Computed values

Compound; Space group; Case; Method; Remark; Result; experimental value
isolated B⁰–S⁰ atom pair; -; ΔE = E_pair − ΣE_atom, lowest electronic state identified; scalar-relativistic Hartree-Fock; not checked against measurements; "interatomic potential at 0.3 Å 886.5 eV; interatomic potential at 0.35 Å 618.9 eV; interatomic potential at 0.4 Å 441.6 eV; interatomic potential at 0.45 Å 322.6 eV; interatomic potential at 0.5 Å 241.3 eV; interatomic potential at 0.6 Å 145.0 eV"; -
A15 GaMo3; No. 223; -; r²SCAN; -; cell parameter a 4.939 Å; a = 4.938 Å (45 K, diffraction)
SiH2Cl2 on Ni/Si-terminated NiSi(111); -; -; rev-vdW-DF2; this method missed its lab check on binding energies; "adsorption free energy in the harmonic approximation at 200 °C and 10 Pa 0.76 eV; adsorption free energy in the harmonic approximation at 300 °C and 10 Pa 0.98 eV; adsorption free energy in the harmonic approximation at 400 °C and 10 Pa 1.21 eV"; -
Cl atom transfer from adsorbed TaCl5 to the Si-terminated TaSi2(10-12) surface, leaving TaCl4*; -; -; optB88-vdW//rev-vdW-DF2; this method puts whole depositions too far uphill; reaction energy for separately adsorbed reactants and products -0.37 eV; -